DFT results

SevenNet-l3i5 (machine-learned potential) predicts that SrZn2Ga2 (space group P4/nmm, no. 129) has a lowest optical phonon at the zone centre (negative if imaginary) of 29.81 cm⁻¹. AM05+U gives CuSe (space group P4_2/mmc, no. 131) a lowest optical phonon at the zone centre (negative if imaginary) of 96.86 cm⁻¹. PBEsol predicts that B2 TiPt (under an applied pressure of 6 GPa) has a volume of 15.0 Å³/atom. When TiPt (Pm-3m) at ambient pressure is measured, the volume is 16.26 Å³/atom (diffraction). PBEsol gives Ba2ZrTiO6 (space group Fm-3m, no. 225) a density of 6.217 g/cm³, a mean distance to the nearest neighbour of 2.176 Å, a lattice constant a of 8.166 Å and a mean distance from the Ba site to its 12 nearest neighbours of 2.888 Å.